formula & space group & case & functional & result & experiment \\
\hline
Ag2PbO2 & C2/c & -3% biaxial strain in the (001) plane & CHGNet 0.3.0 (machine-learned potential) & energy relative to the unstrained cell 2.618 meV/atom; mean in-plane stress, positive in tension -0.714 GPa & - \\
Al$_{4}$As$_{3}$P & Amm2, No. 38 & +2.25% biaxial strain in the (001) plane & PBEsol & energy relative to the unstrained cell 7.472 meV/atom; mean in-plane stress, positive in tension 2.345 GPa & - \\
As$_{2}$IrZn & R3m, No. 160 & - & PBEsol & density 7.978 g/cm³; mean distance to the nearest neighbour 2.373 Å; lattice constant a 3.951 Å; lattice constant c 18.82 Å; mean distance from the Ir site to its 4 nearest neighbours 2.369 Å & - \\
NaO$_{5}$V$_{2}$ & Pmmn, No. 59 & started as Pmmn & r2SCAN & calculated band gap 0.53 eV & optical gap 0.9 eV (single crystal, 300 K, ellipsometry) \\